First-principles data

O<sub>6</sub>Ru<sub>2</sub>Sr (space group P-31m), Cl substituting for O (Cl<sub>O</sub>), site fraction 1/18 / r2SCAN meta-GGA / calculated largest energy gap near the Fermi level: 0.283 eV [experiment: undoped O6Ru2Sr (P-31m): band gap = 0.4 eV (single crystal, 10 K, Ru L3 RIXS)]
Fe2Al (space group P-3m1), (0001) surface, 7.6 Å film / r2SCAN meta-GGA / total magnetic moment per atom: 1.7 μB/atom
Ge<sub>2</sub>LaRu<sub>2</sub>Sr (space group P4mm), neutral Sr-site vacancy (V<sub>Sr</sub>), 24 atoms per supercell / r2SCAN meta-GGA / mean radial shift ⟨Δr⟩ of the defect's first neighbours (negative if inward): -0.015 Å / maximum displacement of a host atom from its unrelaxed position: 0.050 Å
AuCuNi<sub>2</sub> (space group I-4m2), (100) surface, 5.5 Å thick film / PBEsol+DMFT / largest lasting magnetic moment of any d shell in the paramagnetic regime: 0.779 μ_B / max. d-shell μ<sub>inst</sub>: 1.032 μ_B / mass enhancement factor: 6.413